- Pb5S3Se2 [C2/m]: DFT-PBEsol volume 26.8 Å³/atom
- MgSb4Si2Zn [I-4, No. 82]: DFT (LDA) volume 27.8 Å³/atom
- β-beryllium oxide, biaxially strained by +1.5% in the (110) plane: DFT-PBEsol volume 7.3 Å³/atom [lab value: unstrained BeO (P42/mnm): volume = 6.97 Å³/atom (diffraction)]
- GaAuO3 [Cmmm]: SCAN+rVV10 volume 11.4 Å³/atom
- rocksalt scandium phosphide [Fm-3m, No. 225]: PET-OMat-S (machine-learned potential) volume 18.8 Å³/atom [lab value: volume = 18.74 Å³/atom (diffraction)]
- Co2P2TiV [P-4m2, No. 115]: DFT-r2SCAN volume 13.0 Å³/atom
- LaAl2Si2 [P-3m1]: PET-OMAD-S (machine-learned potential) volume 21.0 Å³/atom
- KTe [Pbam]: DFT-r2SCAN volume 36.1 Å³/atom [lab value: KTe (P63/mmc): volume = 42.70 Å³/atom (diffraction)]
- CdInNiPd [F-43m, No. 216]: LAK volume 17.4 Å³/atom
- AlMgRh2 [Fm-3m, No. 225]: DFT-PBEsol volume 13.7 Å³/atom
- AuGeIn2Sr [I4mm, No. 107], uniaxial strain ∥ [110]: +0.5%: DFT (LDA) volume 23.4 Å³/atom
- InGaY2N4 [R3m]: MS0 volume 15.9 Å³/atom